crystal & symmetry & system & measured & functional & calculated smallest direct gap [eV] \\
\hline
SnGe$_3$Si$_2$N$_8$ & Pm & -1.6% uniaxial strain along [010] & - & HSE06@PBE & 3.604 \\
LiI & P63mc & -2.25% biaxial strain in the (0001) plane & LiI (P63mc): optical gap = 6.12 eV (film, exciton spectrum) & GW (G₀W₀@PBE) & 6.370 \\
WMoSe$_4$ & P-3m1 & -1.5% uniaxial strain along [11-20] & unstrained WMoSe4 (alloy, P63/mmc): smallest direct gap = 1.56 eV (optical absorption at room temperature) & HSE06@PBE & 2.025 \\
HfPtS$_4$ & C2/m & - & - & HSE & 1.769 \\
hexagonal K$_3$Sb & - & - & band gap = 1.1 eV (α) & HSE06@PBE & 1.006 \\
Sc$_4$AlN$_5$ & I4/mmm & at 7.5 GPa & - & HSE & 1.036 \\
HfSiC$_2$ & P3m1 & +1.5% shear strain between [1-100] and [0001] & - & GW (G₀W₀@PBE) & 1.607 \\
Janus SnSSe & P3m1 & - & - & GLLB-SC & 2.087 \\
Ca$_2$SnGeF$_8$ & P4mm & - & - & MS2 & 3.840 \\
AuCu2I3 & P3m1 & - & - & GGA-PBEsol & 0.493 \\
Ga5BP6 & Cm & - & - & GGA-PBE & 1.615 \\
cubic diamond (C) & - & +3% biaxial strain in the (001) plane, other dimensions held & unstrained C (Fd-3m): smallest direct gap = 7.3 eV (ultraviolet reflectance with Kramers-Kronig analysis) & GGA-PBEsol & 4.906 \\
Ca2ScTaO6 & Pmm2 & - & - & r²SCAN & 3.519 \\
LuGaAl$_2$O$_6$ & R3 & - & - & HSE06@PBE & 5.710 \\
MoSn$_2$ & P6$_2$22 & on the lattice of MoPb2 & - & r²SCAN & 0.314 \\
AlN & P-6m2 & - & AlN (F-43m): smallest direct gap = 5.93 eV (film, spectroscopic ellipsometry) & mBJ & 2.827 \\